In the lab, unstrained PdSe2 (orthorhombic puckered pentagonal layered, Pbca) shows a highest zone-centre phonon of 271.5 cm⁻¹ (300 K, Raman). Calculations on 1T-PdSe2 (+2% uniaxial strain parallel to [0001]) with DFT (PBEsol) (remark: without LO-TO splitting) yield a maximum zone-center phonon frequency (no LO-TO splitting) of 226 cm⁻¹.

Calculations on BaSrNi4 (Immm) with MACE-MPA-0 (machine-learned potential) (remark: without LO-TO splitting) yield a maximum zone-center phonon frequency (no LO-TO splitting) of 199 cm⁻¹.

Calculations on ScGaAlN3 (P-3m1) with PET-OMAD-S (machine-learned potential) (remark: without LO-TO splitting) yield a maximum zone-center phonon frequency (no LO-TO splitting) of 726 cm⁻¹.

With PET-MAD-S 1.6 (machine-learned potential), we obtain for Zr2WGe2Si4 (C222) (remark: without LO-TO splitting) a maximum zone-center phonon frequency (no LO-TO splitting) of 344 cm⁻¹.

With DFT (PBEsol), we obtain for Li3BN2 (P4_2/mnm) (remark: without LO-TO splitting) a maximum zone-center phonon frequency (no LO-TO splitting) of 1694 cm⁻¹.

Calculations on Ca3AlN3 (P4/mmm) with r2SCAN meta-GGA (remark: without LO-TO splitting) yield a maximum zone-center phonon frequency (no LO-TO splitting) of 982 cm⁻¹.

Calculations on SrMgAg2Si2 (P-3m1) with HSE06 hybrid DFT (remark: without LO-TO splitting) yield a maximum zone-center phonon frequency (no LO-TO splitting) of 255 cm⁻¹.

With SevenNet-0+D3(BJ) (machine-learned potential), we obtain for ordered ZnS0.8Te0.2 (R3m) (P = 4.5 GPa) (remark: without LO-TO splitting) a maximum zone-center phonon frequency (no LO-TO splitting) of 323 cm⁻¹.

With DFT (PBEsol), we obtain for HfIrCu2 (P4/mmm) (remark: without LO-TO splitting) a maximum zone-center phonon frequency (no LO-TO splitting) of 220 cm⁻¹.

With r2SCAN meta-GGA, we obtain for ordered AuGaTe1.5Se0.5 (C2) ((001)-plane biaxial strain: -3.6%, cell clamped out of plane) (remark: without LO-TO splitting) a maximum zone-center phonon frequency (no LO-TO splitting) of 248 cm⁻¹.

Calculations on ordered Mg0.75Zn0.25Au (P4/mmm) with DFT (PBEsol) (remark: without LO-TO splitting) yield a maximum zone-center phonon frequency (no LO-TO splitting) of 266 cm⁻¹.

With MACE-MPA-0 (machine-learned potential), we obtain for LaEr2NC2 (P-3m1) (remark: without LO-TO splitting) a maximum zone-center phonon frequency (no LO-TO splitting) of 412 cm⁻¹.